Calculated properties

UTeO5 in Imma was studied in r2SCAN+rVV10, where its volume per atom equals 16.1 Å^3/atom. Measurements on UTeO5 (Pca21) find a volume of 15.30 Å³/atom (diffraction).
TlAgSnTe2 in C2/m was studied in r2SCAN+rVV10, where its volume per atom equals 29.4 Å^3/atom.
Within r²SCAN, Nb2CO7 in Amm2 is found to have a volume per atom of 13.8 Å^3/atom.
Within r²SCAN, CsGeBrCl2 in Pna2_1 is found to have a volume per atom of 35.4 Å^3/atom.
Os3Pr2B5 in C2 was studied in r²SCAN, where its volume per atom equals 14.1 Å^3/atom.
Within r²SCAN, GaBaSbO in Pmn2_1 is found to have a volume per atom of 26.1 Å^3/atom.
MnSbSe2Cl in C2/m was studied in r2SCAN+rVV10, where its volume per atom equals 24.6 Å^3/atom.
ZnGa2Te4 in I-42m was studied in r²SCAN, where its volume per atom equals 30.6 Å^3/atom.
PtCaSi in I4_1md was studied in r²SCAN, where its volume per atom equals 20.8 Å^3/atom.
ZnPdLu in Pnma was studied in r2SCAN+rVV10, where its volume per atom equals 18.2 Å^3/atom.
Within GGA-PBE, In2Rh in Fm-3m is found to have a volume per atom of 21.8 Å^3/atom.
NbSe2Cl2 in C2/m was studied in r²SCAN, where its volume per atom equals 25.0 Å^3/atom. In experiments on NbSe2Cl2 (P-1), the volume is 23.68 Å³/atom (diffraction).
Within r²SCAN, CdMg2 in I4/mmm is found to have a volume per atom of 21.6 Å^3/atom.
Within GGA-PBEsol, Cs2NaRhF6 in Fm-3m is found to have a volume per atom of 16.4 Å^3/atom.
Within r²SCAN, Pd2MgK2 in P4/nmm is found to have a volume per atom of 37.4 Å^3/atom.
Within r²SCAN, CdLi2Ge in F-43m is found to have a volume per atom of 16.7 Å^3/atom.
Within r2SCAN+rVV10, Cd2CaI4Br2 in Pmmn is found to have a volume per atom of 35.1 Å^3/atom.
Within r2SCAN+rVV10, PbBr2 in Fm-3m is found to have a volume per atom of 32.6 Å^3/atom. Experimentally, PbBr2 (Pnma) has a volume of 30.32 Å³/atom (diffraction).
InCuSiO4 in I-4 was studied in r²SCAN, where its volume per atom equals 13.8 Å^3/atom.
In2PSBr in P3m1 was studied in r2SCAN+rVV10, where its volume per atom equals 27.8 Å^3/atom.
Within r²SCAN, Pb3CdHg in I4mm is found to have a volume per atom of 28.0 Å^3/atom.
ThCr2Si2-type Ru2BaAs2 in I4/mmm was studied in r2SCAN+rVV10, where its volume per atom equals 21.1 Å^3/atom.
Within optB86b-vdW, TlGeI3 in R3m is found to have a volume per atom of 41.2 Å^3/atom.
Within r2SCAN+rVV10, PbGe5Te6 in P3m1 is found to have a volume per atom of 29.4 Å^3/atom.
Be2RbF5 in P321 was studied in r2SCAN+rVV10, where its volume per atom equals 13.8 Å^3/atom. When Be2RbF5 (P1) is measured, the volume is 14.31 Å³/atom (diffraction).
LiHB2O4 in P1 was studied in r²SCAN, where its volume per atom equals 9.0 Å^3/atom.
Within r²SCAN, BeSe in P6_3/mmc is found to have a volume per atom of 14.8 Å^3/atom.
Within r2SCAN+rVV10, BeLiP in P4/nmm is found to have a volume per atom of 12.9 Å^3/atom. Experiment gives it a volume of 13.15 Å³/atom (diffraction).
Within r²SCAN, ReSbO6 in R-3 is found to have a volume per atom of 12.2 Å^3/atom.
Within r²SCAN, antiperovskite AgMn3N is found to have a volume per atom of 13.0 Å^3/atom. As measured, it has a volume of 12.99 Å³/atom (diffraction).
Within r²SCAN, AuCaN in F-43m is found to have a volume per atom of 16.5 Å^3/atom.
Pb2Pt in I4/mcm was studied in r²SCAN, where its volume per atom equals 23.8 Å^3/atom.